Simulation summary

Calculations on YBiSc2(BO3)4 (P1) with HSEsol yield a theoretical min. direct gap of 5.54 eV, a theoretical E_gap with SO coupling of 4.63 eV, a density of 4.62 g/cm³ and an energy above the lowest-energy combination of other phases of 45 meV/atom.
With r²SCAN+U, we obtain for Ba4Cu3O6(CO3) (R3m) a theoretical min. direct gap of 1.55 eV.
With HSE06 hybrid DFT, we obtain for Sr2P7I (P2_13) a theoretical min. direct gap of 2.84 eV.
With HSE06 hybrid DFT, we obtain for NaLi2In3Rh4F24 (R-3) a theoretical min. direct gap of 3.53 eV.
Calculations on Al2S3 (R-3c) with HSE06+D3 yield a theoretical min. direct gap of 3.76 eV, a density of 3.01 g/cm³ and an energy above the lowest-energy combination of other phases of 7 meV/atom. In the lab, it shows a density of 2.36 g/cm³ (γ). In the lab, Al2S3 (P61) shows a band gap of 4.1 eV.
With HSE06 hybrid DFT, we obtain for SrCuZnGaS4 (Cc) a theoretical min. direct gap of 3.16 eV.
With HSE06 hybrid DFT, we obtain for KGdO2 (R-3m) a theoretical min. direct gap of 5.41 eV and a theoretical E_gap with SO coupling of 5.34 eV.
Calculations on MgAl2SiO6 (Cmcm) with r2SCAN meta-GGA yield a theoretical min. direct gap of 6.21 eV.
With HSE06 hybrid DFT, we obtain for BaRuP2O7 (P2_1/c) a theoretical min. direct gap of 3.78 eV.
With HSE06 hybrid DFT, we obtain for Mg4ZnS5 (I4/m) a theoretical min. direct gap of 3.25 eV.
Calculations on CaGe4O9 (C2) with HSE06 hybrid DFT yield a theoretical min. direct gap of 5.10 eV and a theoretical E_gap with SO coupling of 5.10 eV.
With HSE06 hybrid DFT, we obtain for ThTaN3 (Pnma) a theoretical min. direct gap of 1.53 eV.
With HSE06 hybrid DFT, we obtain for K3GdI6 (C2) a theoretical min. direct gap of 4.37 eV and a theoretical E_gap with SO coupling of 3.82 eV.
Calculations on zircon-type GdVO4 with HSE06 hybrid DFT yield a theoretical min. direct gap of 4.62 eV, a density of 5.48 g/cm³ and an energy above the lowest-energy combination of other phases of -209 meV/atom. Experimentally, it has a density of 5.48 g/cm³ (zircon, single crystal).
With HSE06 hybrid DFT, we obtain for CsK7Si8 (P23) a theoretical min. direct gap of 1.84 eV and a theoretical E_gap with SO coupling of 1.84 eV.
Calculations on AgAlSeS (Pna2_1) with HSE06 hybrid DFT yield a theoretical min. direct gap of 2.87 eV and a theoretical E_gap with SO coupling of 2.85 eV.
Calculations on InAlI4 (P2_1/m) with HSE06 hybrid DFT yield a theoretical min. direct gap of 3.45 eV and a theoretical E_gap with SO coupling of 3.33 eV.
Calculations on Sr2MgCdAs2Se (P6_3mc) with HSE06 hybrid DFT yield a theoretical min. direct gap of 1.72 eV and a theoretical E_gap with SO coupling of 1.61 eV.
Calculations on SrBe2As2 (Pnma) with HSE06 hybrid DFT yield a theoretical min. direct gap of 0.94 eV and a theoretical E_gap with SO coupling of 0.88 eV.
Calculations on Ta3Rh2PtAl2Sb (I-4m2) with r²SCANh yield a theoretical min. direct gap of 1.06 eV, a theoretical E_gap with SO coupling of 1.03 eV, a density of 11.24 g/cm³ and an energy above the lowest-energy combination of other phases of 94 meV/atom.
Calculations on tetragonal BaTiO3 (P4mm) with HSE06 hybrid DFT yield a theoretical min. direct gap of 3.77 eV and a theoretical E_gap with SO coupling of 3.31 eV. Measurements on it find a smallest direct gap of 3.05 eV (298 K, optical absorption) and a band gap of 3.25 eV.
Calculations on CsRb(SH)(SeH) (P4) with HSE06 hybrid DFT yield a theoretical min. direct gap of 4.28 eV and a theoretical E_gap with SO coupling of 4.24 eV.
Calculations on NaSbTe2 (P-3m1) with HSE06 hybrid DFT yield a theoretical min. direct gap of 1.40 eV and a theoretical E_gap with SO coupling of 0.83 eV. Experiment gives NaSbTe2 (alloy, Fm-3m) a band gap of 0.47 eV.
Calculations on CaSiTeO6 (P6_322) with HSE06 hybrid DFT yield a theoretical min. direct gap of 5.72 eV.
Calculations on TiWFe4Al2 (I4_1/amd) with HSE06 hybrid DFT yield a theoretical min. direct gap of 1.25 eV and a theoretical E_gap with SO coupling of 1.17 eV.
Calculations on Cd5(OH)S4Cl (P2_1/m) with HSE06+D3 yield a theoretical min. direct gap of 2.39 eV, a theoretical E_gap with SO coupling of 2.38 eV, a density of 4.73 g/cm³ and an energy above the lowest-energy combination of other phases of 36 meV/atom.
Calculations on SmI3 (Cmcm) with HSE06 hybrid DFT (remark: 4f levels left out) yield a theoretical min. direct gap of 2.70 eV and a theoretical E_gap with SO coupling of 2.31 eV.
Calculations on Ti4TcO10 (I41/a) with r2SCAN meta-GGA yield a theoretical min. direct gap of 1.35 eV.
Calculations on WSb2O6 (P1) with r²SCANh yield a theoretical min. direct gap of 2.62 eV and a density of 6.81 g/cm³. As measured, WSb2O6 (tungstibite, P21212) has a density of 6.9 g/cm³ (single crystal). As measured, WSb2O6 (P-1) has a band gap of 2.42 eV (nanostructure, UV-vis absorption edge of a suspension).
With HSE06 hybrid DFT, we obtain for Mg4V2O9 (P-3c1) a theoretical min. direct gap of 3.56 eV.
Calculations on As4P7 (C2/c) with HSE06 hybrid DFT yield a theoretical min. direct gap of 1.54 eV and a theoretical E_gap with SO coupling of 1.39 eV.
With HSE06+D3, we obtain for TlAt (Cmcm) a theoretical min. direct gap of 1.92 eV and a density of 8.94 g/cm³.